| Crystal | Symmetry | Case | Theory | Remark | Maximum zone-center phonon frequency (no LO-TO splitting) [cm-1] | measured |
|---|---|---|---|---|---|---|
| monoclinic ZrSiO4 | P2_1/c | - | r²SCAN | without LO-TO splitting | 851 | ZrSiO4 (zircon, tetragonal, I41/amd): highest zone-centre phonon = 1008 cm⁻¹ (Raman spectroscopy) |
| Ga2SeS | - | 2D sheet | PET-OMat-S (machine-learned potential) | without LO-TO splitting | 320 | - |